Computed values

- rock-salt YN in Fm-3m, +0.8% biaxial strain in the (110) plane: DFT-LDA volume 14.2 Å³ per atom [experimental value: unstrained YN (Fm-3m): volume 14.50 Å³/atom (diffraction)]